Simulation summary

CdSeTe3Zn3 (#38); PET-OMat-S (machine-learned potential); min. optical phonon freq. at Γ (imag. as negative) 26.57 cm-1
AsPdPt2Te (#11); DFT-HSE06 (remark: doubtful: it includes the strain energy of another functional's geometry); enthalpy of formation -0.4 eV atom⁻¹
Cd3GeTe4 (#221); PET-OMat-S (machine-learned potential) (remark: without LO-TO splitting); highest-frequency Γ mode without LO–TO splitting 110 cm-1
PbO2 (Pnma); DFT-r2SCAN; atomic volume 13 Å³ per atom; vs expt.: PbO2 (P42/mnm): volume 13.88 Å³/atom (diffraction)
NiV (#51); DFT-PBEsol; atomic volume 11 Å³ per atom
CN6O (#62), 4 GPa; r²SCAN+D3(BJ); a 5.130 Å; lattice constant b 5.142 Å; unit-cell edge length c 13.14 Å; calculated density 2.148 g/cm3; avg. NN distance r_NN 1.178 Å; shortest O–neighbor distance in the first coordination shell 1.216 Å; vs expt.: CN6O (Pnma): a = 5.431, b = 5.797, c = 13.8 Å (150 K, diffraction, on the paper's own axes)
Ti2Pt3S3Se7 (P3m1); rev-vdW-DF2; density of states within about 0.4 eV of the Fermi energy 0.320 states/eV per atom
Pb2CaNP (P4/mmm); DFT-PBEsol; theoretical band gap E_g 0.0 eV
S2Ta (#166), +2.4% axial strain in the [11-20] direction; r²SCAN+D3(BJ); density of states within about 0.2 eV of the Fermi energy 0.527 states/eV per atom; E_strained − E_unstrained 5.129 meV atom⁻¹; uniaxial normal stress (compression negative) 3.525 GPa
AgAl6PtRu2 (#38); DFT-HSE06; enthalpy of formation -0.7 eV atom⁻¹
Ge3Ta2Zr2 (#12); DFT-r2SCAN; atomic volume 18 Å³ per atom
C16H10O4S10 (#2); HSE06+D3(BJ); atomic volume 13 Å³ per atom; vs expt.: volume 13.41 Å³/atom (110 K, diffraction)
Ag2AlSbTe4 (#5); DFT-HSE06; theoretical direct band gap 1.426 eV; hole effective mass m_h* harmonically averaged over directions 0.464 m0
Al3MgSr2 (#8); MACE-MPA-0 (machine-learned potential); enthalpy of formation -0.2 eV atom⁻¹
SiU3 (#139), starting from orthorhombic Fmmm; PET-OMat-S (machine-learned potential) (remark: without LO-TO splitting); highest-frequency Γ mode without LO–TO splitting 286 cm-1
CdHg3STe3 (#25); DFT-HSE06; theoretical direct band gap 0.265 eV